DFT results

ordered W0.5Mo0.5Te2 (P-6m2), point defect Mo_Te (q = 0) (next to 3 Mo), relative to the pure elements, supercell of 24 atoms by MACE-MPA-0 (machine-learned potential) (remark: doubtful: it includes the strain energy of another functional's geometry) → formation enthalpy 3.3 eV
claudetite (arsenic trioxide) (P2_1/c) by PBE+D3(BJ) → V/N 16 Å³ per atom; vs experiment: volume = 16.34 Å³/atom (298 K, diffraction)
KTiPBr2 (P-6m2), point defect Se_P, site fraction 1/7 by r²SCAN → ΔE_sub -1.5 eV
zinc-blende BP (F-43m) by HSE06@PBE → computed band gap 2.0 eV; vs experiment: band gap = 2.0 eV (300 K)
MoSSe (P-6m2), point defect P_Se, site fraction 1/8 by rVV10 (remark: doubtful) → net spin magnetization integrated over the cell 0.084 Bohr magnetons, maximum local spin moment 0.014 Bohr magnetons
rock-salt MgSe (Fm-3m), (001) surface, 13.6 Å film by r²SCAN → electron affinity (EA) 3.1 eV
ScTaGaAl intermetallic, (110) slab, roughly 7 angstroms thick, using the ordered phase's crystallographic axes, outermost aluminum atoms replaced by indium by PBEsol → work function 4.2 eV
ThPb intermetallic (R-3m), (11-20) face, 3.5-Å-thick slab by r²SCAN → density of states within about 0.2 eV of the Fermi energy 0.620 states/eV per atom
Mg2Cd3SeTe4 (Cm), (010) surface, 4.6 Å film by PBE → surface energy 0.2 J m⁻²
cesium nickel selenide (Cs2Ni3Se4) (Fmmm), point defect Ni_Se (q = 0), supercell of 36 atoms by PBE → average outward breathing displacement of the defect's nearest neighbours 0.119 Å, maximum host-atom displacement Δr_max 0.123 Å
chromium molybdenum boride (CrMoB4) (Immm) by MACE-MPA-0 (machine-learned potential) → V/N 8 Å³ per atom
Rb2Pd3Se4 (Fddd) by PBE → V/N 29 Å³ per atom
perovskite potassium magnesium fluoride (Pm-3m) by PBEsol → a-axis lattice constant 3.991 Å; vs experiment: a = 3.989 Å (cubic perovskite)
Sn3S2Se4 (Cm), two-dimensional (2D) nanosheet, thickness of 2 layers by PBEsol+D3 (remark: doubtful) → electron affinity (EA) 5.2 eV
rock-salt aluminum nitride, (001) face, 10.1-Å-thick slab by PBE → electron affinity (EA) 1.5 eV; vs experiment: AlN (wurtzite, P63mc): electron affinity = 1.9 eV (298 K)
HgMgSeTe (R3m), (11-20) face, 13.5-Å-thick slab by PBE0@PBE → computed minimum direct band gap 2.261 eV
In2Ga2S3Se (P3m1), neutral Ga vacancy (site 2 of 2), 32-atom cell, from the pure elements by PBE+D3(BJ) → formation enthalpy 2.6 eV
zirconium platinum silicide (ZrPtSi) (F-43m), (110) face, 6.4-Å-thick slab by rev-vdW-DF2 → computed band gap 0.0 eV
zirconium molybdenum nitride (ZrMoN2) (P-6), point defect Pb_Zr (3-fold site), 11.1% Pb doping by MS2 → density of states within about 0.4 eV of the Fermi energy 0.259 states/eV per atom
beryllium cadmium zinc telluride (BeCd4Zn3Te8) (Pm), point defect V_Zn (q = 0) (site 1 of 3), relative to the pure elements, supercell of 32 atoms by LDA (remark: doubtful) → formation enthalpy 2.0 eV
Mo3Al8 intermetallic (C2/m), point defect In_Al (site 1 of 4), site fraction 1/24 by r²SCAN → density of states within about 0.4 eV of the Fermi energy 0.177 states/eV per atom
3R-niobium disulfide, two-dimensional (2D) nanosheet, thickness of 2 layers by PBE+D3(BJ) → work function 6.1 eV
Hf4ZrSe10 (C2/m), sheet, 1 layer by r2SCAN+D3(BJ) → directional harmonic mean hole mass ⟨1/mh*⟩⁻¹ 0.197 m_0
In2Al3Ga3N2As6 (C2) by r²SCAN (remark: doubtful: it includes the strain energy of another functional's geometry) → InGa3NAs3–InAl3NAs3 mixing energy (Pmm2 endmembers as reference) 1.885 meV per atom